Simulation summary

Calculations on cubic Nb3 Sb1 in Pm-3n (+1% uniaxial strain along [001]) with PET-OMat-S (machine-learned potential) yield a V/N of 18.9 A^3/atom. Experimentally, unstrained Nb3 Sb1 (Pm-3n) has a volume of 18.24 Å³/atom (diffraction). Calculations on orthorhombic Pb2 Sr1 Te3 in Immm (on the lattice of SrSn2Te3) with DFT (PBEsol) yield a Voigt–Reuss–Hill shear modulus of 24.23 GPa, a Young's modulus (Voigt–Reuss–Hill average) of 62.54 GPa, an isotropic Poisson ratio (VRH) of 0.290, an aggregate compressional wave velocity VP of 3.330 km s⁻¹ and an isotropic aggregate VS of 1.810 km s⁻¹. With N12, we obtain for tetragonal Al7 P1 Sb6 in I-4m2 a minimum optical phonon frequency ω_min at the Γ point (imaginary modes negative) of -56.99 cm^-1. With MACE-MPA-0+D3(BJ) (machine-learned potential), we obtain for triclinic C6H6N2O2Te in P-1 (remark: without LO-TO splitting) a highest-frequency Γ mode without LO–TO splitting of 3347 cm^-1. Calculations on rhombohedral Co2 Mg1 Rh1 Sc4 in R-3m with PET-OMat-S (machine-learned potential) yield an elastic stiffness c44 of 48.26 GPa, an isotropic Poisson ratio (VRH) of 0.311, an aggregate compressional wave velocity VP of 5.364 km s⁻¹, an isotropic aggregate VS of 2.811 km s⁻¹ and a Debye temperature derived from elastic moduli of 362.6 K. With DFT (r2SCAN), we obtain for Hf2RhZn3 in P4mm (on the lattice of Hf2RhAu3) a density of states N(E) averaged over approximately EF ± 0.2 eV of 0.803 states/eV per atom. Calculations on tetragonal Ag1 Co1 in P4/mmm with WC yield a net magnetization of 0.86 μB per atom. With mBEEF, we obtain for cubic Fe1 Ni1 Ti1 Zn1 in F-43m (on the lattice of TiFeNiAl) a computed band gap Eg of 0.00 eV. Calculations on orthorhombic Bi1 C2 Pb3 Y8 in Amm2 (+1.6% biaxial strain in the (001) plane, other dimensions held) with DFT (r2SCAN) yield a density of states N(E) averaged over approximately EF ± 0.4 eV of 0.430 states/eV per atom, a strain-induced change in total energy of 7.078 meV/atom and an average of the two in-plane principal stresses (tension taken as positive) of 2.552 GPa. Calculations on tetragonal Hg2 Mg1 S1 Te2 in I-4m2 (-0.5% biaxial strain in the (110) plane) with DFT (PBEsol) yield a V/N of 30.9 A^3/atom. Calculations on ZrCo5 in F-43m with DFT (r2SCAN) yield an elastic stiffness c44 of 92.11 GPa, a max. atomic spin moment ms of 1.886 Bohr magnetons, an isotropic Poisson ratio (VRH) of 0.344, an aggregate compressional wave velocity VP of 5.529 km s⁻¹, an isotropic aggregate VS of 2.693 km s⁻¹ and a Debye temperature derived from elastic moduli of 386.7 K. Calculations on alamosite (lead(II) metasilicate) with DD-RSH-CAM yield a computed minimum direct band gap of 5.269 eV.